DFT results

Compound & Space group & System & Theory & Remark & Result & experiment \\
\hline
TiIr3O8 & C2/m & - & PBE & - & density of electronic states g(E) within roughly 0.4 eV on either side of the Fermi level 0.425 states/eV per atom & - \\
ZrPtS$_{4}$ & - & two-dimensional crystal, -0.8% uniaxial strain along the shortest lattice vector & PBE & - & theoretical E$_{gap}$ 0.9 eV & - \\
2H-copper(I) aluminate & - & - & PBEsol & without LO-TO splitting & maximum zone-center phonon frequency (no LO-TO splitting) 835 1/cm & CuAlO2 (rhombohedral delafossite, R-3m): highest zone-centre phonon = 767.2 cm⁻¹ (Raman spectroscopy) \\
orthorhombic RbNa$_{2}$CoO$_{3}$ & No. 59 & - & PBE+U & - & highest spin moment of any atom 2.850 μB & - \\